Calculated properties

When YInS2 (P63/mmc) is calculated with mBEEF (remark: doubtful: it includes the strain energy of another functional's geometry), the formation energy per atom is -1.57 eV per atom. We ran vdW-DF-C09 on CsBrF2 (R-3m) (biaxial ε∥ = +1.5%, (0001) plane) and found that its strain energy is 1.165 meV/atom and its half-trace of the in-plane stress tensor (compression negative) is 0.564 GPa. Measurements on GaP (P63mc) find a band gap of 2.19 eV (nanostructure, film, 10 K, photoluminescence excitation). We ran HISS on wurtzite GaP and found that its calculated band gap is 2.49 eV. We ran HSE06 on CsLi2F3 (I4/mmm) and found that its calculated band gap is 9.26 eV.